Calculated properties

r2SCAN+rVV10 run on ZnInAsTe [R3m] finished: κ_ph,a (300 K, r2SCAN BTE) = 13.23 W/(m K), phonon thermal conductivity along b at 300 K from r²SCAN Boltzmann transport calculations = 13.23 W/(m K), κ_ph ∥ c (300 K, BTE, r2SCAN) = 10.55 W/(m K), r2SCAN BTE mean free path Λ_50 at 50% thermal conductivity accumulation at 300 K = 199.4 nm, average LTC at 300 K excluding isotope scattering, from r2SCAN Boltzmann transport calculations = 12.53 W/(m K), four-phonon scattering fraction for heat-carrying modes at 300 K from the Boltzmann transport equation with r2SCAN = 15.0 %
r2SCAN run on HfSnO4 [Cmmm] finished: κ_ph,a (300 K, r2SCAN BTE) = 27.15 W/(m K), phonon thermal conductivity along b at 300 K from r²SCAN Boltzmann transport calculations = 25.40 W/(m K), κ_ph ∥ c (300 K, BTE, r2SCAN) = 46.77 W/(m K), r2SCAN BTE mean free path Λ_50 at 50% thermal conductivity accumulation at 300 K = 76.1 nm, average LTC at 300 K excluding isotope scattering, from r2SCAN Boltzmann transport calculations = 33.73 W/(m K), four-phonon scattering fraction for heat-carrying modes at 300 K from the Boltzmann transport equation with r2SCAN = 3.6 %
r2SCAN run on Cs2Li2GeO4 [P-1, triclinic] finished: κ_ph,a (300 K, r2SCAN BTE) = 1.29 W/(m K), phonon thermal conductivity along b at 300 K from r²SCAN Boltzmann transport calculations = 1.18 W/(m K), κ_ph ∥ c (300 K, BTE, r2SCAN) = 0.79 W/(m K), r2SCAN BTE mean free path Λ_50 at 50% thermal conductivity accumulation at 300 K = 15.0 nm, average LTC at 300 K excluding isotope scattering, from r2SCAN Boltzmann transport calculations = 1.08 W/(m K), four-phonon scattering fraction for heat-carrying modes at 300 K from the Boltzmann transport equation with r2SCAN = 12.2 %
r2SCAN run on AgPN2 [I-42d, tetragonal] finished: κ_ph,a (300 K, r2SCAN BTE) = 15.03 W/(m K), phonon thermal conductivity along b at 300 K from r²SCAN Boltzmann transport calculations = 15.03 W/(m K), κ_ph ∥ c (300 K, BTE, r2SCAN) = 14.66 W/(m K), r2SCAN BTE mean free path Λ_50 at 50% thermal conductivity accumulation at 300 K = 119.3 nm, average LTC at 300 K excluding isotope scattering, from r2SCAN Boltzmann transport calculations = 14.96 W/(m K), four-phonon scattering fraction for heat-carrying modes at 300 K from the Boltzmann transport equation with r2SCAN = 21.0 %
r2SCAN run on W3TeO12 [P1, triclinic] finished: κ_ph,a (300 K, r2SCAN BTE) = 10.85 W/(m K), phonon thermal conductivity along b at 300 K from r²SCAN Boltzmann transport calculations = 11.74 W/(m K), κ_ph ∥ c (300 K, BTE, r2SCAN) = 10.45 W/(m K), r2SCAN BTE mean free path Λ_50 at 50% thermal conductivity accumulation at 300 K = 26.6 nm, average LTC at 300 K excluding isotope scattering, from r2SCAN Boltzmann transport calculations = 11.04 W/(m K), four-phonon scattering fraction for heat-carrying modes at 300 K from the Boltzmann transport equation with r2SCAN = 4.4 %
r2SCAN run on Na3AlF6 [P21/c] finished: κ_ph,a (300 K, r2SCAN BTE) = 1.40 W/(m K), phonon thermal conductivity along b at 300 K from r²SCAN Boltzmann transport calculations = 1.54 W/(m K), κ_ph ∥ c (300 K, BTE, r2SCAN) = 1.48 W/(m K), r2SCAN BTE mean free path Λ_50 at 50% thermal conductivity accumulation at 300 K = 9.0 nm, average LTC at 300 K excluding isotope scattering, from r2SCAN Boltzmann transport calculations = 1.48 W/(m K), four-phonon scattering fraction for heat-carrying modes at 300 K from the Boltzmann transport equation with r2SCAN = 26.8 %
r2SCAN+rVV10 run on Mg2HgSe3 [Cc, monoclinic] finished: κ_ph,a (300 K, r2SCAN BTE) = 1.13 W/(m K), phonon thermal conductivity along b at 300 K from r²SCAN Boltzmann transport calculations = 0.99 W/(m K), κ_ph ∥ c (300 K, BTE, r2SCAN) = 1.30 W/(m K), r2SCAN BTE mean free path Λ_50 at 50% thermal conductivity accumulation at 300 K = 20.4 nm, average LTC at 300 K excluding isotope scattering, from r2SCAN Boltzmann transport calculations = 1.15 W/(m K), four-phonon scattering fraction for heat-carrying modes at 300 K from the Boltzmann transport equation with r2SCAN = 26.3 %
r2SCAN run on MgZn2Se3 [Cc, monoclinic] finished: κ_ph,a (300 K, r2SCAN BTE) = 12.02 W/(m K), phonon thermal conductivity along b at 300 K from r²SCAN Boltzmann transport calculations = 10.68 W/(m K), κ_ph ∥ c (300 K, BTE, r2SCAN) = 11.95 W/(m K), r2SCAN BTE mean free path Λ_50 at 50% thermal conductivity accumulation at 300 K = 157.1 nm, average LTC at 300 K excluding isotope scattering, from r2SCAN Boltzmann transport calculations = 11.89 W/(m K), four-phonon scattering fraction for heat-carrying modes at 300 K from the Boltzmann transport equation with r2SCAN = 13.8 % [experiment: MgZn2Se3 (alloy, P63mc): thermal conductivity = 2.287 W/(m K) (295 K, photopyroelectric calorimetry)]
r2SCAN+rVV10 run on Mg2ZnTe3 [Cc] finished: κ_ph,a (300 K, r2SCAN BTE) = 10.41 W/(m K), phonon thermal conductivity along b at 300 K from r²SCAN Boltzmann transport calculations = 9.39 W/(m K), κ_ph ∥ c (300 K, BTE, r2SCAN) = 10.42 W/(m K), r2SCAN BTE mean free path Λ_50 at 50% thermal conductivity accumulation at 300 K = 250.5 nm, average LTC at 300 K excluding isotope scattering, from r2SCAN Boltzmann transport calculations = 10.26 W/(m K), four-phonon scattering fraction for heat-carrying modes at 300 K from the Boltzmann transport equation with r2SCAN = 18.0 %
r2SCAN+rVV10 run on Cs4Sn2Te7 [C2/c, monoclinic] finished: κ_ph,a (300 K, r2SCAN BTE) = 0.24 W/(m K), phonon thermal conductivity along b at 300 K from r²SCAN Boltzmann transport calculations = 0.39 W/(m K), κ_ph ∥ c (300 K, BTE, r2SCAN) = 0.29 W/(m K), r2SCAN BTE mean free path Λ_50 at 50% thermal conductivity accumulation at 300 K = 9.0 nm, average LTC at 300 K excluding isotope scattering, from r2SCAN Boltzmann transport calculations = 0.31 W/(m K), four-phonon scattering fraction for heat-carrying modes at 300 K from the Boltzmann transport equation with r2SCAN = 13.0 %
r2SCAN run on AgZn2GaS4 [I-42m, tetragonal] finished: κ_ph,a (300 K, r2SCAN BTE) = 4.96 W/(m K), phonon thermal conductivity along b at 300 K from r²SCAN Boltzmann transport calculations = 4.96 W/(m K), κ_ph ∥ c (300 K, BTE, r2SCAN) = 4.23 W/(m K), r2SCAN BTE mean free path Λ_50 at 50% thermal conductivity accumulation at 300 K = 93.4 nm, average LTC at 300 K excluding isotope scattering, from r2SCAN Boltzmann transport calculations = 4.78 W/(m K), four-phonon scattering fraction for heat-carrying modes at 300 K from the Boltzmann transport equation with r2SCAN = 24.0 %
r2SCAN run on NdBiO2Cl2 [P4mm, tetragonal] finished: κ_ph,a (300 K, r2SCAN BTE) = 4.53 W/(m K), phonon thermal conductivity along b at 300 K from r²SCAN Boltzmann transport calculations = 4.53 W/(m K), κ_ph ∥ c (300 K, BTE, r2SCAN) = 1.17 W/(m K), r2SCAN BTE mean free path Λ_50 at 50% thermal conductivity accumulation at 300 K = 9.5 nm, average LTC at 300 K excluding isotope scattering, from r2SCAN Boltzmann transport calculations = 3.45 W/(m K), Γ_4ph/Γ_total of heat-carrying phonons (r2SCAN, 300 K) = 7.7 %
r2SCAN run on GaAs finished: κ_ph,a (300 K, r2SCAN BTE) = 44.30 W/(m K), phonon thermal conductivity along b at 300 K from r²SCAN Boltzmann transport calculations = 44.30 W/(m K), κ_ph ∥ c (300 K, BTE, r2SCAN) = 44.30 W/(m K), r2SCAN BTE mean free path Λ_50 at 50% thermal conductivity accumulation at 300 K = 179.9 nm, average LTC at 300 K excluding isotope scattering, from r2SCAN Boltzmann transport calculations = 45.34 W/(m K), four-phonon scattering fraction for heat-carrying modes at 300 K from the Boltzmann transport equation with r2SCAN = 10.4 % [experiment: thermal conductivity = 0.46 W/(cm K) (300 K), thermal conductivity = 45 W/(m K) (300 K)]
r2SCAN+rVV10 run on Hg2SnS4 [I-42m, tetragonal] finished: κ_ph,a (300 K, r2SCAN BTE) = 0.71 W/(m K), phonon thermal conductivity along b at 300 K from r²SCAN Boltzmann transport calculations = 0.71 W/(m K), κ_ph ∥ c (300 K, BTE, r2SCAN) = 0.92 W/(m K), r2SCAN BTE mean free path Λ_50 at 50% thermal conductivity accumulation at 300 K = 25.2 nm, average LTC at 300 K excluding isotope scattering, from r2SCAN Boltzmann transport calculations = 0.79 W/(m K), four-phonon scattering fraction for heat-carrying modes at 300 K from the Boltzmann transport equation with r2SCAN = 30.6 %
r2SCAN+rVV10 run on chalcopyrite BeSnAs2 [I-42d] finished: κ_ph,a (300 K, r2SCAN BTE) = 26.31 W/(m K), phonon thermal conductivity along b at 300 K from r²SCAN Boltzmann transport calculations = 26.31 W/(m K), κ_ph ∥ c (300 K, BTE, r2SCAN) = 22.74 W/(m K), r2SCAN BTE mean free path Λ_50 at 50% thermal conductivity accumulation at 300 K = 244.0 nm, average LTC at 300 K excluding isotope scattering, from r2SCAN Boltzmann transport calculations = 26.83 W/(m K), 4ph share of heat-carrying phonon scattering at T = 300 K in vdW-corrected r2SCAN = 7.7 %
r2SCAN run on rock-salt InN [Fm-3m, cubic] finished: κ_ph,a (300 K, r2SCAN BTE) = 14.48 W/(m K), phonon thermal conductivity along b at 300 K from r²SCAN Boltzmann transport calculations = 14.48 W/(m K), κ_ph ∥ c (300 K, BTE, r2SCAN) = 14.48 W/(m K), r2SCAN BTE mean free path Λ_50 at 50% thermal conductivity accumulation at 300 K = 55.8 nm, average LTC at 300 K excluding isotope scattering, from r2SCAN Boltzmann transport calculations = 14.50 W/(m K), four-phonon scattering fraction for heat-carrying modes at 300 K from the Boltzmann transport equation with r2SCAN = 9.6 % [experiment: InN (P63mc): thermal conductivity = 120 W/(m K) (295 K)]